Calculated properties

| formula | symmetry | case | method | result | measured |
|---|---|---|---|---|---|
| ZrSiC2 | P63mc | -2% biaxial strain in the (0001) plane | DFT (PBEsol) | calculated smallest direct gap 0.769 eV | - |
| AsNbSe4 | Cmmm | - | AM05 | density of states at the Fermi level 0.256 states/eV per atom | - |
| GaAl2P3 (gallium aluminum phosphide) | C222 | - | DFT-LDA | hole eff. mass (directional harmonic avg.) 0.288 m_e | - |
| TiSnS4 | P-3m1 | -1.6% biaxial strain in the (0001) plane | GW (G0W0 from PBE) | calculated smallest direct gap 1.557 eV | - |
| alpha-tantalum hemicarbide | - | -2% biaxial strain in the (0001) plane | MS2 | calculated E_gap 0.00 eV | unstrained Ta2C (P-3m1): band gap = 0 eV (a metal, no gap) |
| Mg2GeSiO6 | R3 | - | SevenNet-0+D3(BJ) (machine-learned potential) | incompressibility 179 GPa | - |
| Fe (iron) | I4/mmm | -1.2% biaxial strain in the (110) plane | DFT (PBE) | V/N 10.6 Å^3/atom | unstrained Fe (Im-3m): volume = 11.70 Å³/atom (8 K, diffraction) |
| LiIrAl2 intermetallic | Fm-3m | - | rSCAN | ΔE_f -0.81 eV/atom | - |
| AuAg2Cu2In7 intermetallic | P2 | -3% biaxial strain in the (001) plane, other dimensions held | r²SCAN+D3(BJ) | DOS within ~0.4 eV of E_F 0.341 states/eV per atom | - |
| CaCdCr4O8 (calcium cadmium chromium oxide) | Pmmn | - | r2SCAN meta-GGA | maximum site-projected spin moment 2.850 μ_B | - |
| Sc2In2AlN5 (scandium indium aluminum nitride) | R3m | +1.2% biaxial strain in the (0001) plane | DFT (PBE) | V/N 11.8 Å^3/atom | - |
| Al2In2PAs3 | R3m | -0.8% biaxial strain in the (11-20) plane | DFT (PBEsol) | calculated E_gap 0.00 eV | - |